Calculated properties

Crystal; Symmetry; Case; observed; Functional; Poisson's ratio (Hill average); Longitudinal speed of sound in a polycrystal [km/s]; Transverse speed of sound in a polycrystal [km/s]; Elastic Debye temperature [K]
zinc-blende GaN; F-43m; at 12 GPa; GaN (P63mc) at ambient pressure: Poisson's ratio = 0.255 (isotropic average of measured elastic constants), longitudinal speed of sound = 7.8 km/s (from the single-crystal elastic constants), transverse speed of sound = 4.44 km/s (from the single-crystal elastic constants), Debye temperature = 592 K (calorimetric, T→0 limit from published cryogenic heat capacities); r²SCAN; 0.298; 7.780; 4.170; 626.6